Calculated properties

Q: What does DFT (r2SCAN) give for YBiTe3(001) (#70)?
A: The surface energy is 0.2 J/m2.

Q: What does hybrid DFT (HSE06) give for SrCaTa2O4N2 (#4)?
A: The calculated smallest valence-to-conduction band separation at the same k-point is 3.13 eV, the calculated Eg (with SOC) is 2.80 eV, the crystallographic density Dx is 7.64 g/cm³ and the signed distance to the hull of all other phases (positive above) is 19 meV per atom.
As measured, SrCaTa2O4N2 (alloy, I4/mcm) has a band gap of 2.35 eV (diffuse reflectance).